Simulation summary

Calculations on MgAs2O6 in P42/mnm with MACE-MPA-0 (machine-learned potential) yield a bulk elastic modulus of 175 GPa.

Calculations on Fe4TbLu in F-43m with PBE yield a density of states within about 0.2 eV of the Fermi energy of 0.555 states/eV per atom, a degree of spin polarisation around E_F of 1.61 % and a largest single-site spin moment (m_max) of 7.981 μ_B.

Calculations on In2Pb2O5 in Ima2 with PBE yield a mass density of 7.912 g/cc, an average nearest-neighbor distance of 2.188 Å, an a-axis lattice constant of 16.11 Å, a lattice parameter b of 6.270 Å, a c-axis lattice parameter of 6.019 Å and a ⟨d⟩ from the Pb site to its 7 NNs of 2.713 Å.

Calculations on NiFe2Mn in C2/m (biaxially strained by +1% in the (001) plane) with PBEsol (remark: doubtful) yield a V/N of 10.5 Å^3/atom.

Calculations on NbTa5N6 in P-6 (-1.2% [11-20] uniaxial strain) with PET-OMAD-S (machine-learned potential) yield a strain energy of 1.968 meV atom⁻¹ and a uniaxial stress (+ tensile, − compressive) of -4.567 GPa.

Calculations on CoFe in C2/m (+4.5% uniaxial strain along [010], other dimensions held) with PBE yield a magnetization M of 2.20 μB/atom. As measured, unstrained CoFe (ordered CsCl type, Pm-3m) has a saturation moment per atom of 2.5 μB (298 K, atomically ordered, approximate value).

With LDA, we obtain for PbSiSb2 in R3m (under an applied pressure of 2 GPa) an average band velocity magnitude at E_F of 9.271 10⁵ m/s.

Calculations on a sheet of GaSe with PBEsol yield a mean 2D Young's modulus of 71.18 N/m.

With PBE, we obtain for ordered Ga0.5Al0.5N in Pmn2_1 (biaxially strained by -0.8% in the (001) plane) a directionally averaged hole effective mass (harmonic mean) of 0.605 m_e, a strain energy of 1.990 meV atom⁻¹ and a mean in-plane stress (negative in compression) of -3.510 GPa.

With PBE+D3(BJ), we obtain for TaWS4 in P-3m1 a lowest Γ-point phonon frequency excluding acoustic modes (imaginary reported as negative) of 16.20 cm^-1.

With MACE-MPA-0 (machine-learned potential), we obtain for half-Heusler ErNiSb in F-43m (-0.75% biaxial strain in the (001) plane) a strain energy of 1.613 meV atom⁻¹ and a mean in-plane stress (negative in compression) of -1.653 GPa.

Calculations on InI in Cmcm (-1.6% uniaxial strain along [010]) with r2SCAN+D3(BJ) yield a CBM effective mass of 0.25 m_e.

Calculations on Mg2HgZnO4 in Amm2 with PBEsol (remark: doubtful: it includes the strain energy of another functional's geometry) yield an E_form of -1.75 eV atom⁻¹.

With MACE-MPA-0 (machine-learned potential), we obtain for nisbite (NiSb2) (biaxially strained by -1.2% in the (001) plane) a strain energy of 3.073 meV atom⁻¹ and a mean in-plane stress (negative in compression) of -1.964 GPa.

Calculations on Mo3W3B2P2 in Amm2 (under biaxial strain of +2% in the (001) plane, other dimensions fixed) with PBE yield a density of states within about 0.2 eV of the Fermi energy of 0.568 states/eV per atom, a strain energy of 17.83 meV atom⁻¹ and a mean in-plane stress (negative in compression) of 10.29 GPa.

Calculations on Ge3Si5 in Cm (-0.75% uniaxial strain along [100]) with Tersoff (force field) (remark: without LO-TO splitting) yield a highest optical phonon frequency at Γ of 515 cm^-1.

Calculations on AgNi2Co3 in P-3m1 with SevenNet-l3i5 (machine-learned potential) yield a c44 of 42.68 GPa, a Hill-averaged Poisson ratio of 0.337, a polycrystalline longitudinal sound velocity of 5.397 km s⁻¹, a polycrystalline transverse sound velocity of 2.677 km s⁻¹ and a θ_D from elastic constants of 390.6 K.

Calculations on Hf2S2SeTe in P3m1 (using the Mo2S2SeTe cell parameters) with PBE yield a density of states within about 0.2 eV of the Fermi energy of 0.700 states/eV per atom.

With PBE, we obtain for rhombohedral Sb (-2.25% [1-100] uniaxial strain) a strain energy of 3.177 meV atom⁻¹ and a uniaxial stress (+ tensile, − compressive) of -1.351 GPa.

With PBE, we obtain for NiZrC2 in Pnma a magnetization M of 0.00 μB/atom.

With PBEsol, we obtain for Hf5Co4Ni in P4/mmm (+3% biaxial strain in the (001) plane, other dimensions held) a magnetization M of 0.24 μB/atom.

Calculations on Ni3Ag3Sn2 in P4mm (at 6 GPa) with PBEsol yield an a-axis lattice constant of 3.962 Å, a c-axis lattice parameter of 7.447 Å, a mass density of 10.47 g/cc, an average nearest-neighbor distance of 2.619 Å, a smallest first-neighbour distance of nickel of 2.523 Å and a distance from Ni to its farthest first-shell neighbor of 3.201 Å.

With GFN1-xTB (tight binding), we obtain for SiC in P-6m2 a V/N of 9.8 Å^3/atom. Experimentally, SiC (R3m) has a volume of 10.35 Å³/atom (diffraction).

With PBE+D3(BJ), we obtain for AlB3N4 in Imm2 (under an applied pressure of 8 GPa) a distance from B to its farthest first-shell neighbor of 1.563 Å and a volume change of -13.81 %.

Calculations on LaBa2SbO6 in C2/m with PBE yield a V/N of 16.5 Å^3/atom.

With SevenNet-0 (machine-learned potential), we obtain for B20 NiSi (+3% uniaxial deformation along [110], cell otherwise fixed) a strain energy of 6.330 meV atom⁻¹ and a uniaxial stress (+ tensile, − compressive) of 5.657 GPa.

Calculations on ZnCd2MgS4 in P3m1 (-0.8% [11-20] uniaxial strain) with LDA yield a CBM effective mass of 0.15 m_e.

Calculations on GeHfCSn in P3m1 with PBE (remark: doubtful: it includes the strain energy of another functional's geometry) yield an E_form of 0.49 eV atom⁻¹.

Calculations on NiAs-type MoN (-1.2% [0001] uniaxial strain) with PBE yield a density of states within about 0.2 eV of the Fermi energy of 0.468 states/eV per atom, an average band velocity magnitude at E_F of 6.832 10⁵ m/s, a strain energy of 2.987 meV atom⁻¹ and a uniaxial stress (+ tensile, − compressive) of -7.853 GPa.

With PET-MAD-S 1.6 (machine-learned potential), we obtain for NbHfC2 in P4/mmm (under biaxial strain of +1.6% in the (100) plane, other dimensions fixed) a lowest Γ-point phonon frequency excluding acoustic modes (imaginary reported as negative) of 152.2 cm^-1.

Calculations on Ta2Nb4C3 in C2/m with PET-OMAD-S (machine-learned potential) yield a V/N of 13.8 Å^3/atom.

Calculations on CsLiClBr in R3m (at 0.5 GPa) with PBE yield a CBM effective mass of 0.42 m_e.